First-principles data

| compound | symmetry | system | theory | remark | result | experiment |
|---|---|---|---|---|---|---|
| SnO | Cmcm | - | HSE | - | calculated least direct gap 2.35 eV | SnO (P4/nmm): smallest direct gap = 2.27 eV |
| SrNi9P5 | No. 194 | - | r²SCAN | - | density 6.63 g/cm³; energy above competing phases -33 meV/atom; cohesive energy 4.74 eV/atom; states at Fermi level 0.54 per eV per atom | - |
| Cs4RbAu2Cl3 | P4/mmm | - | r2SCAN+rVV10 | - | formation energy -1.51 eV per atom | - |
| marcasite ruthenium diphosphide | - | temperature: 300 | Boltzmann equation in PET-MAD, on a structure that the potential relaxed and DFT didn't | - | mean lattice thermal conductivity at 300 K by the Boltzmann equation in a learned potential 22.79 W/(m K); lattice thermal conductivity in its best direction at 300 K by the Boltzmann equation in a learned potential 24.41 W/(m K); lattice thermal conductivity in its worst direction at 300 K by the Boltzmann equation in a learned potential 20.99 W/(m K); ratio of the best direction's lattice thermal conductivity to the worst's at 300 K by the Boltzmann equation in a learned potential 1.16; mean lattice thermal conductivity with one isotope of each element at 300 K by the Boltzmann equation in a learned potential 24.15 W/(m K); mean width of the phonons, as a share of their frequency, at 300 K by the Boltzmann equation in a learned potential 0.6 % | - |
| KSnAs | R3m | - | HSE06+D3 | - | calculated band gap 1.28 eV | KSnAs (P63mc): band gap = 0.65 eV (powder, diffuse reflectance) |
| GaNbF6 | No. 148 | - | r2SCAN+rVV10 | - | volume 14.3 Å³ per atom | - |
| CsGeI3 | Amm2 | - | r2SCAN+rVV10 | - | volume 41.8 Å³ per atom | CsGeI3 (R3m): volume = 42.79 Å³/atom (293 K, diffraction) |
| CaSnS2 | No. 141 | gap: own, wavelength: 589, thickness: 500 | r2SCAN with independent particles and r2SCAN+rVV10's gap, where absorption reaches 1 per μm | by direct transitions alone, 0.04 eV above the indirect gap | photon energy at which absorption reaches 1 per μm 0.83 eV | - |